Computed values

| Crystal | Symmetry | System | Method | Remark | Result | observed |
|---|---|---|---|---|---|---|
| Ga3ZnKP4 | R3m | - | r2SCAN | - | formation energy per atom -0.47 eV atom⁻¹ | - |
| Be2Si3CN4 | I-4m2 | gap: G0W0 | MPB, on r2SCAN with the gap of G₀W₀@r2SCAN | - | lower wavelength bound of a waveguide's anomalous-dispersion regime 467 nm | - |
| Cu2Si2As3P | P21/m | - | r2SCAN | - | √⟨v_F²⟩ 2.95 10⁵ m/s; a-axis plasma frequency 0.87 eV; Drude plasma frequency for E ∥ b 1.58 eV; c-axis plasma frequency 0.78 eV | - |
| YBi3O6 | Ia-3 | - | r2SCAN | - | crystal density 8.17 g/cm³; energy above the lowest-energy combination of other phases 101 meV atom⁻¹; cohesive energy of the solid 4.65 eV atom⁻¹ | - |
| BiIn4Au2 | R-3m | - | r2SCAN | - | shear modulus G 17 GPa; Young's modulus 48 GPa | - |
| In9Ag2Eu3 | Immm | - | r2SCAN | the magnetic order is undecided | site magnetic moment (max.) 6.94 μ_B; magnetization 0.00 T; absolute spin polarisation at the Fermi level 0.00 %; E(lowest non-FM order) − E(FM) -3 meV per magnetic atom | - |
| chromium orthoniobate(110) slab | P-42_1m | - | r2SCAN+U | - | surface energy 0.96 J m-2 | - |
| Cd2HgS3 | I-4m2 | temperature: 300 | r2SCAN+rVV10 | - | κL along c at 300 K (r2SCAN-BTE) 0.65 W/(m·K) | - |
| Tb3O4F | R-3m | - | r2SCAN | - | bulk modulus B 151 GPa | - |
| MnZnS2 | P-4m2 | - | HSE06 | - | atomic volume 21.1 Å³ per atom | - |
| CaSrTe2 | R-3m | - | r2SCAN | - | shear modulus G 24 GPa; Young's modulus 60 GPa | - |
| CsCN3 | P-1 | - | HSE06 | - | atomic volume 20.2 Å³ per atom | - |
| Li5Al10Nb3V2N20 | P21 | - | r2SCAN | - | bulk modulus B 142 GPa | - |
| BiY2La7P6S2 | R-3 | - | r2SCAN | - | magnetic moment 0.00 μ_B/atom | - |
| niobium oxide phosphate | Cc | - | r2SCAN | - | static relative permittivity 12.2 | - |
| Y2SrTe3 | P6_3/mmc | - | r2SCAN | - | bulk modulus B 52 GPa | - |
| La2W2O9 | I213 | - | r2SCAN | - | atomic volume 13.0 Å³ per atom | La2W2O9 (P-1): volume = 13.37 Å³/atom (293 K, diffraction) |
| PtS | P42/mmc | - | full matrix elements in PBEsol, on HSE06's bands | - | μe from full e–ph matrix elements 360 cm²/(V s); full-matrix-element hole mobility 380 cm²/(V s) | - |
| RbMoO3 | Pm-3m | - | r2SCAN | - | lowest principal plasma energy 4.95 eV; second-largest principal plasma energy ħω_p as a fraction of the largest 1; total solar absorptance of a smooth, flat surface 40 %; daylight transmittance at a film thickness of 10 nm 97 %; −ε1/ε2 at 633 nm 1.73; reflectance at 633 nm 59 % | - |
| Cd2Pb3O8(11-24) slab | P6_3mc | - | r2SCAN | may be polar | surface energy 0.86 J m-2 | - |
| Nb3ZrO6 | R-3 | - | HSE06 | - | computed E_gap 1.96 eV | - |
| Cd2HgSeS2 | I-4m2 | - | r2SCAN+rVV10 | - | atomic volume 26.3 Å³ per atom | - |
| Zn5Os | Immm | - | PBEsol | - | atomic volume 13.4 Å³ per atom | - |
| SnAl4Sb2Se(102) slab | I-42m | - | r2SCAN | - | ionization potential 5.03 eV | - |
| CuLaTeSe | P2_1/c | - | strained cells' stresses (r2SCAN+rVV10) | - | P-wave modulus (AMSET input) 104 GPa | - |
| chalcopyrite-type silver iron disulfide | - | - | HSE06 | - | birefringence at 248 nm from the HSE06 band structure 0.085; 248 nm refractive index calculated with the HSE06 hybrid functional 1.59 | - |
| Pt5Al2O4 | P3m1 | (0001) surface | r2SCAN | - | surface energy 1.54 J m-2 | - |
| Ga2InSe4 | Imm2 | - | TASK | - | TASK-calculated energy separation between the lowest direct gap and the fundamental gap 0.19 eV | - |
| Ti2In3ScSe10 | C2/m | - | r2SCAN+rVV10 | - | formation energy per atom -1.03 eV atom⁻¹ | - |
| AgTe3 | Im-3m | - | r2SCAN+rVV10 | - | crystal density 7.27 g/cm³; energy above the lowest-energy combination of other phases 11 meV atom⁻¹; cohesive energy of the solid 2.69 eV atom⁻¹; total DOS at the Fermi energy 0.61 per eV per atom | - |
| In8Ba4AsP7 | P3m1 | - | r2SCAN+rVV10 | - | shear modulus G 34 GPa; Young's modulus 85 GPa | - |
| In4LiP3Te2 | I-4m2 | - | r2SCAN+rVV10 | - | formation energy per atom -0.49 eV atom⁻¹ | - |